Calculated properties

At the AFQMC on the volume (with the RPA's size correction and r2SCAN's curve) level, trigonal AlGeO3 (P-31m, #162) shows a B_AFQMC of 154.8 GPa and a V_0 (AFQMC) of 11.67 Å³ per atom.
According to AFQMC on the volume (with the RPA's size correction), chalcopyrite-type zinc silicon phosphide has a B_AFQMC of 95.5 GPa, a V_0 (AFQMC) of 18.96 Å³ per atom and a relative change in cell volume on going from DFT to auxiliary-field QMC of 1.0 %. In the lab, it shows a bulk modulus of 97.5 GPa (powder).
At the AFQMC on the volume (with the RPA's size correction and r2SCAN's curve) level, orthorhombic CdAsP (I2_12_12_1, #24) shows a B_AFQMC of 48 GPa and a V_0 (AFQMC) of 23.35 Å³ per atom.
At the AFQMC on the volume (with the RPA's size correction) level, perovskite yttrium scandate shows a B_AFQMC of 182.4 GPa, a V_0 (AFQMC) of 12.18 Å³ per atom and a relative change in cell volume on going from DFT to auxiliary-field QMC of -0.6 %.
At the AFQMC on the volume (with the RPA's size correction) level, tetragonal Al2ZnGeN4 (I-42m, #121) shows a B_AFQMC of 194 GPa, a V_0 (AFQMC) of 10.96 Å³ per atom and a relative change in cell volume on going from DFT to auxiliary-field QMC of 1.0 %.
According to AFQMC on the volume (with the RPA's size correction), ilmenite cadmium titanate has a B_AFQMC of 170 GPa, a V_0 (AFQMC) of 11.73 Å³ per atom and a relative change in cell volume on going from DFT to auxiliary-field QMC of -0.8 %. Experiment gives it a volume of 11.85 Å³/atom (diffraction). Experiment gives CdTiO3 (phase not stated) a bulk modulus of 214 GPa.
At the AFQMC on the volume (with the RPA's size correction) level, antiperovskite rubidium auride oxide (Pm-3m, #221) shows a B_AFQMC of 19 GPa, a V_0 (AFQMC) of 33.19 Å³ per atom and a relative change in cell volume on going from DFT to auxiliary-field QMC of -0.7 %. As measured, it has a volume of 33.29 Å³/atom (diffraction).
According to AFQMC on the volume (with the RPA's size correction), CaMgO2 (Pmmn) has a B_AFQMC of 129.6 GPa, a V_0 (AFQMC) of 11.69 Å³ per atom and a relative change in cell volume on going from DFT to auxiliary-field QMC of 0.9 %.